Calculated properties

formula & symmetry & system & theory & result & experiment \\
\hline
O8 Ta3 V1 & Cm & - & r2SCAN & width of the clear window above the lowest plasmon 0.00 eV; width of the hyperbolic range of photon energy 0.59 eV; chroma C* 18; lightness L* 52; redness a* 7; yellowness b* 17 & - \\
Bi1 Cl6 Er1 & C2 & - & r2SCAN+rVV10 & shear modulus 6 GPa; Young's modulus 16 GPa & - \\
Al1 O6 Ta2 & P42/mnm & - & PBE0 & theoretical least direct gap 2.29 eV; theoretical band gap with spin-orbit coupling 2.18 eV; density 8.39 g/cm³; energy above competing phases 42 meV/atom & - \\
Pd1 Pt4 Sb2 & I4/mcm & - & r2SCAN+rVV10 & spin polarisation of the current, negative for the minority spin 0.00 %; root-mean-square Fermi velocity 3.25 10⁵ m/s; lowest plasma frequency of any direction 2.90 eV; resistivity times mean free path 15.4 10⁻¹⁶ Ω m²; resistivity times mean free path, along the best axis 10.9 10⁻¹⁶ Ω m²; resistivity times mean free path, along the worst axis 19.3 10⁻¹⁶ Ω m² & - \\
Be1 Hg1 Te2 & I-42d & temperature: 300, mass of: Hg, mass: 112.4 & Boltzmann equation in r2SCAN+rVV10, with Hg's mass set to 112.4 & share of the lattice thermal conductivity that is tunnelling between modes at 300 K by the Boltzmann equation in r2SCAN, with one element's mass changed 4.18 %; share of the heat-carrying phonons' scattering that is by four-phonon collisions at 300 K by the Boltzmann equation in r2SCAN, with one element's mass changed 24.4 %; free path beyond which half of the heat is carried at 300 K by the Boltzmann equation in r2SCAN, with one element's mass changed 75.1 nm; lattice thermal conductivity along a at 300 K by the Boltzmann equation in r2SCAN, with one element's mass changed 2.60 W/(m K); lattice thermal conductivity along b at 300 K by the Boltzmann equation in r2SCAN, with one element's mass changed 2.60 W/(m K); lattice thermal conductivity along c at 300 K by the Boltzmann equation in r2SCAN, with one element's mass changed 2.20 W/(m K) & - \\
lanthanum monogermanide (LaGe) & Pnma & - & PBEsol & volume 25.9 Å³/atom & LaGe (Cmcm): volume 26.46 Å³/atom (diffraction) \\
Ca2 In1 Pd2(010) & C2/c & - & r2SCAN & surface energy 0.92 J/m2 & - \\
Hf4AlC2 & P63/mmc & - & r2SCAN & width of the hyperbolic range of photon energy 0.00 eV; chroma C* 8; lightness L* 69; redness a* 8; yellowness b* 3; least plasma energy over polarisations 1.91 eV & - \\
Ge2 K1 O9 V3 & P63/mmc & - & r2SCAN+U & energy of formation -2.28 eV/atom & - \\
Al1 B6 Bi1 O18 Sr6 & R-3 & - & r2SCAN & shear modulus 46 GPa; Young's modulus 117 GPa & - \\
monoclinic Cu6Sn5(510) & - & - & r2SCAN & work function 4.53 eV & - \\
MnInAlS4 & Pnma & - & PBEsol+U, on the structure from r2SCAN & electronic permittivity 7.38 & - \\
Tb6As5 & C2/m & - & r2SCAN & volume 26.5 Å³/atom & - \\
ordered Hf1.5Zr0.5C & R-3m & - & r2SCAN & bulk modulus 137 GPa & - \\
Ca2 Ge3 O8 & C2/m & wavelength: 193, thickness: 2000, diameter: 80, bias: 5, gap: G0W0, bands: semilocal & a photodiode's simulation (drift-diffusion, with G0W0's gap and AMSET on r2SCAN's bands) & photodiode bandwidth 4.67 GHz; quantum efficiency at 193 nm 98 %; bandwidth-efficiency product 4.57 GHz; saturation current density 591.9 A/cm² & - \\
Fe6 Ge6 Mg1 & P6/mmm & - & r2SCAN & density 7.34 g/cm³; energy above competing phases 25 meV/atom; cohesive energy 4.14 eV/atom; states at Fermi level 0.25 per eV per atom & density 7.3 g/cm³ \\